First-principles data

crystal; symmetry; case; experiment; method; remark; V/N [A^3/atom]
CsMnBr3; P63/mmc; +2% biaxial strain in the (0001) plane; unstrained CsMnBr3 (P63/mmc): volume = 32.76 Å³/atom (diffraction); PET-OMat-S (machine-learned potential); not the ground state; 36.3
GaAuTi; P-6m2; -; -; PET-MAD-S 1.6 (machine-learned potential); doubtful: it relaxed to a cell whose proportions differ from the given one's by over 8%; 16.8